First-principles data

[PET-OMat-S (machine-learned potential)] orthorhombic CdAg2GeSeTe3 in Ama2: bulk elastic modulus = 39 GPa
[HSE06] tetragonal Au4CoRu4 in I4/mmm, -3.6% biaxial strain in the (100) plane: calculated band-gap energy = 0.00 eV
[HISS] tetragonal Bi3In4Sb in I4mm (remark: doubtful: it relaxed to a cell whose proportions differ from the given one's by over 8%): D(E) averaged from about 0.2 eV below to about 0.2 eV above E_F = 0.200 states/eV per atom
[r²SCAN] Hf4GaS8 in F-43m: ΔH_f = -1.60 eV per atom
[r²SCAN] orthorhombic AlFeSi2 in Cmcm, +4.5% uniaxial strain along [001]: longest center-to-vertex distance in the Al coordination polyhedron = 2.872 angstrom, average transverse strain = -0.986 %
[RPA@r2SCAN] orthorhombic Mo5Ge in Cmmm: ΔH_f = 0.03 eV per atom
[r2SCAN+D3(BJ)] C10H8N2O2S in P-1: V/N = 10.0 Å³/atom [experiment: volume = 10.55 Å³/atom (100 K, diffraction)]
[HSE06] tetragonal Zn2ZrSb in I-4m2: ΔH_f = -0.38 eV per atom
[PBEsol] orthorhombic CuUCsSe3 in Cmcm, +1.5% biaxial strain in the (100) plane, other dimensions held: average nearest-neighbour interatomic distance = 2.690 angstrom, shortest U nearest-neighbour distance = 2.814 angstrom, longest center-to-vertex distance in the U coordination polyhedron = 2.814 angstrom
[vdW-DF-cx] orthorhombic Ni2S in Cmcm: D(E) averaged from about 0.2 eV below to about 0.2 eV above E_F = 1.022 states/eV per atom
[OFR2] orthorhombic In2B2As3Sb in Fmm2, at 1 GPa: V/N = 21.2 Å³/atom
[r²SCAN] monoclinic Al6Cu3Ni2Co in Pm, +4.5% biaxial strain in the (001) plane, other dimensions held (remark: doubtful): energy difference ΔE with respect to the unstrained lattice = 49.07 meV per atom, mean in-plane stress σ_∥ (positive = tensile) = 12.78 GPa